Computed values

1. MgScS2I in I-4m2: DFT (LDA) Debye temperature derived from elastic moduli 204.0 K
2. Cd4MgSe5 in I-4m2: DFT-PBEsol Debye temperature derived from elastic moduli 189.7 K
3. In2AlSb3 in P3m1: revPBE+D3(BJ) Debye temperature derived from elastic moduli 216.2 K
4. cubic GeTe in Fm3̄m: LAK Debye temperature derived from elastic moduli 275.4 K [experiment: GeTe (rhombohedral, R3m): Debye temperature 215.3 K (ceramic, 300 K, from elastic constants, derived from ultrasonic sound velocities)]
5. Co in Fm-3m: DFT-r2SCAN Debye temperature derived from elastic moduli 527.4 K [experiment: Debye temperature 410 K (cubic)]
6. ZrTaSi₂ in P4/mmm: DFT-PBEsol Debye temperature derived from elastic moduli 354.4 K
7. La2PbTiO6 in R-3: PBE+U Debye temperature derived from elastic moduli 332.5 K
8. In3AlAs4 in Pmm2: PET-OMAD-S+D3(BJ) (machine-learned potential) Debye temperature derived from elastic moduli 250.4 K
9. wurtzite CdTe: DFT-PBE Debye temperature derived from elastic moduli 159.4 K [experiment: CdTe (sphalerite, F-43m): Debye temperature 163 K (0 K)]
10. Sn2SiGe3 in Cm: PET-OMAD-S (machine-learned potential) Debye temperature derived from elastic moduli 265.0 K
11. Ge₂Si in P3m1: DFT (LDA) Debye temperature derived from elastic moduli 430.7 K
12. ZrTiGe2 in Pmma: PET-OMat-S (machine-learned potential) Debye temperature derived from elastic moduli 312.6 K
13. CuAl₃ in P3̄m1: DFT-PBE Debye temperature derived from elastic moduli 405.0 K
14. NbZrVN3 in Fmm2: MACE-MPA-0 (machine-learned potential) Debye temperature derived from elastic moduli 559.3 K
15. Cd6SSe3Te2 in P3m1: DFT-PBEsol Debye temperature derived from elastic moduli 226.1 K
16. InAlSb₂ in P4̄m2: DFT (LDA) Debye temperature derived from elastic moduli 235.4 K
17. TiSiO4 in I-4: DFT-PBE Debye temperature derived from elastic moduli 454.9 K
18. InGa₂As₃ in Imm2: DFT-PBE (remark: doubtful) Debye temperature derived from elastic moduli 284.1 K
19. TiMoN2 in Pmm2: DFT-PBEsol Debye temperature derived from elastic moduli 894.2 K
20. InAl₇P₅As₃ in Cm: PET-OMAD-S (machine-learned potential) Debye temperature derived from elastic moduli 404.2 K
21. Li5Cl4Br in R-3m: DFT-PBE Debye temperature derived from elastic moduli 375.9 K
22. CSiO4 in C2221: SevenNet-l3i5+D3(BJ) (machine-learned potential) Debye temperature derived from elastic moduli 683.1 K
23. TiHfCN in P4/mmm: optB88-vdW Debye temperature derived from elastic moduli 672.9 K
24. GeHf₅N₈ in Pm: DFT-PBEsol Debye temperature derived from elastic moduli 311.5 K